Simulation summary

When an Al2Pd2La(100) slab [P4/nmm] (6.6 Å thin film) is calculated with PBE, the density of states within about 0.2 eV of the Fermi level is 0.696 states/eV per atom.
We ran PBEsol on V2Ti3Si3 [P6_3/mcm] and found that its lattice constant a is 7.273 Å and its lattice constant c is 4.891 Å.
We ran r2SCAN on tetragonal Cu3Ba2YO6 and found that its volume is 15 Å³ per atom. As measured, it has a volume of 14.75 Å³/atom (diffraction).
We ran MACE-MPA-0 (machine-learned potential) on AlInNAs [P3m1] and found that its volume is 19 Å³ per atom.
We ran r2SCAN on a neutral Ta interstitial in TaNbP2 [Cm] (36-atom cell) and found that its density of states within about 0.4 eV of the Fermi level is 0.314 states/eV per atom.
We ran RPBE on a neutral H interstitial in Hf3ZrO8 [I-42m] (24-atom cell, from the pure elements) (remark: doubtful: it includes the strain energy of another functional's geometry) and found that its formation energy is 3.0 eV.
We ran MACE-MPA-0 (machine-learned potential) on PbAu2BaO4 [C2/m] and found that its formation energy is -1.2 eV per atom.
We ran PET-OMat-S+D3(BJ) (machine-learned potential) on a neutral Te-on-S antisite in Ga2TeS [P-6m2] (under +1.5% of biaxial strain in the (0001) plane (on the ordered crystal's own axes), 32-atom cell, from the pure elements) and found that its formation energy is 0.5 eV.
We ran r2SCAN on a W5HfN6(10-10) slab [P-31m] (13.0 Å thin film) and found that its density of states within about 0.2 eV of the Fermi level is 0.507 states/eV per atom.
We ran PET-OMat-S (machine-learned potential) on TiNiGe2 [Pmn21] (remark: without LO-TO splitting) and found that its highest zone-center phonon is 295 cm⁻¹.
We ran PBEsol on a Ti2CaSrO6(100) slab [I-42m] (10.8 Å thin film) and found that its ionization energy is 6.3 eV.
When the (001) surface of Pt2Mo-type VNi2 [Immm] (3.8 Å film) is calculated with MEAM (force field), the surface energy is 2.4 J/m².
We ran vdW-DF-C09 on a substitutional Cu impurity at the Ti site (CuTi) in TiZr2HfO8 [Pm] (1 of 4 replaced) (remark: doubtful: it includes the strain energy of another functional's geometry) and found that its substitution energy is 9.9 eV.
We ran rigid-ion Morse (force field) on NiO [Fm-3m] (remark: not the ground state) and found that its volume is 9 Å³ per atom. In experiments on it, the volume is 9.11 Å³/atom (diffraction).
We ran LDA on Sb3O7F [Cmmm] and found that its volume is 12 Å³ per atom.
When a two-dimensional structure of Sb2Te3 [Pnma] (1L) is calculated with PBE0@PBE, the calculated band gap is 1.8 eV. In the lab, bulk Sb2Te3 (rhombohedral, R-3m) shows a band gap of 0.3 eV.
We ran revPBE on a B2 AuY(110) slab [Pm-3m] (10.2 Å thin film) and found that its work function is 3.2 eV.
We ran PBE on a substitutional O impurity at the Cl site (OCl) in Na2HCl [C2/m] (biaxially strained by +0.5% in the (10-10) plane ({211} in cubic notation), substituted fraction 1/9) and found that its lattice constant a is 6.409 Å, its lattice constant b is 3.794 Å, its lattice constant c is 6.549 Å, its mean distance from the doped site to its 6 nearest neighbours is 2.518 Å and its change in volume per atom is -1.557 %.
We ran PBE on a neutral S vacancy defect (VS) (next to 1 Cd and 3 Zn) in Zn3Cd2S4Se [Cm] (supercell of 30 atoms) and found that its mean outward shift of the defect site's first shell of neighbours is 0.010 Å and its largest shift of a host atom is 0.774 Å.
When Ti3YO6 [R3] is calculated with optB88-vdW (remark: doubtful: the run may have ended in a false, metastable or unconverged electronic or spin state), the magnetic moment is 0.2 μB per atom.
We ran optB86b-vdW on WMoN2 [R3] (remark: doubtful: it includes the strain energy of another functional's geometry) and found that its formation energy is -0.5 eV per atom.
When an Al2ScInO6(010) slab [P2_1/c] (5.1 Å thin film) is calculated with HSE06, the calculated smallest direct gap is 3.706 eV.
When Si substituting for Al in CdAl2S4 [I41/amd] (1 in 8) is calculated with PET-OMat-S+D3(BJ) (machine-learned potential), the substitution energy is 2.3 eV.
When a sheet of C [Fmmm] (5 layers) is calculated with r2SCAN+rVV10 (remark: doubtful), the cleavage energy is 0.5 J/m².